{"compound": "TaSe2", "system": "tantalum-site antimony (Sb(Ta)) in a sheet, on 1 of 12 sublattice sites", "method": "DFT-PBEsol", "calculated HOMO-LUMO gap [eV]": 0.000}
{"compound": "SnPd2BaSb (010)", "space_group": "P21/m", "system": "thickness t = 9.3 Å", "method": "BEEF-vdW", "remark": "doubtful: it includes the strain energy of another functional's geometry", "surface energy σ [J m⁻²]": 0.69}
{"compound": "CuTi3 (110)", "space_group": "P4/mmm", "system": "thickness t = 4.0 Å", "method": "hybrid DFT (HSE06)", "remark": "doubtful: it includes the strain energy of another functional's geometry", "surface energy σ [J m⁻²]": 1.87}
{"compound": "SnZnCu2S4", "space_group": "I-42m", "method": "DFT (r2SCAN)", "elastic stiffness coefficient c44 [GPa]": 43.99, "polycrystalline Poisson's ratio ν (Hill average)": 0.319, "v_L (polycrystal) [km s⁻¹]": 5.104, "polycrystalline transverse sound velocity [km s⁻¹]": 2.631, "Debye temperature Θ_D from the average sound velocity [K]": 324.2, "lab value": "SnZnCu2S4 (I-4): Debye temperature = 294 K (polycrystal, calorimetric, relaxation calorimetry)"}
{"compound": "kesterite SnZnCu2Se4", "space_group": "I-4", "system": "copper-site vanadium (site 1 of 2), on 1 of 8 sublattice sites", "method": "DFT (r2SCAN)", "remark": "doubtful: the moment doesn't fit the electron count, so bands are partly filled on this k-mesh", "calculated HOMO-LUMO gap [eV]": 0.000}
{"compound": "Nb3Ta10 (010)", "space_group": "P-1", "system": "thickness t = 16.2 Å", "method": "DFT-PBEsol", "surface energy σ [J m⁻²]": 2.91}
{"compound": "MoSi2O6", "space_group": "C2/c", "system": "(001) surface, 7.3 Å film", "method": "DFT-PBEsol", "calculated energy band gap [eV]": 0.35}
{"compound": "Ni2Fe", "system": "(001) film, thickness ~9 Å, Mn replacing the outermost Fe atoms", "method": "DFT (r2SCAN)", "vacuum work function [eV]": 4.46}
{"compound": "PtCoSr2O6 (100)", "space_group": "I4/m", "system": "thickness t = 7.9 Å", "method": "hybrid DFT (HSE06)", "remark": "doubtful: the run may have ended in a false, metastable or unconverged electronic or spin state", "vacuum work function [eV]": 5.44}
{"compound": "Zr2Si (100)", "space_group": "I4/mmm", "system": "thickness t = 7.7 Å", "method": "hybrid DFT (HSE06)", "remark": "doubtful: it includes the strain energy of another functional's geometry", "surface energy σ [J m⁻²]": 1.99}
{"compound": "Ir2Ti2Y", "system": "(100) film, about 8 Å thick, orientation given in the ordered crystal's axes, with rhodium in place of the outermost iridium", "method": "DFT-PBEsol", "near-Fermi-level density of states (DOS, window half-width ≈ 0.2 eV) [states/eV per atom]": 1.188, "spin polarization near the Fermi level [%]": 15.22, "maximum spin magnetic moment on a single atom [Bohr magnetons]": 0.363}
{"compound": "Cd4ZnSe2S3", "space_group": "C2", "method": "AK13", "strong optical absorption onset E_onset at 10 μm⁻¹ [eV]": 3.608, "reflectivity at 589 nm [%]": 16.23, "refractive index n (λ = 589 nm)": 2.349, "imaginary part of the refractive index at 589 nm": 0.000, "refractive index n (λ = 193 nm)": 2.138, "imaginary part of the refractive index at 193 nm": 1.224}
{"compound": "HfIn2Se3", "space_group": "P21/m", "system": "indium-site zinc (Zn(In)) (6-fold site), on 1 of 8 sublattice sites", "method": "hybrid DFT (HSE06)", "remark": "doubtful: it includes the strain energy of another functional's geometry", "substitution energy [eV]": 1.08}
{"compound": "CdMg3Te4", "space_group": "Pmm2", "method": "DFT (r2SCAN)", "hole effective mass (harmonic mean over directions) [m_e]": 0.408}
{"compound": "Ta2NbV2N5", "space_group": "P3m1", "system": "W substituting for V (site 1 of 2), 1 in 8", "method": "hybrid DFT (HSE06)", "near-Fermi-level density of states (DOS, window half-width ≈ 0.4 eV) [states/eV per atom]": 0.077}
{"compound": "MgPb4Se5", "space_group": "C2/m", "system": "(100) surface, 6.1 Å film", "method": "DFT (LDA)", "ionization energy [eV]": 4.84}